Simulation summary

| Compound | Symmetry | experiment | Functional | Result |
|---|---|---|---|---|
| wurtzite TeZn | - | volume = 27.59 Å³/atom (diffraction) | DFT-PBE | cell volume per atom 29.3 Å³/atom |
| Al₃Cu | P4/mmm, No. 123 | - | DFT-r2SCAN | electron-phonon resistivity at 300 K 3.8 micro-ohm cm |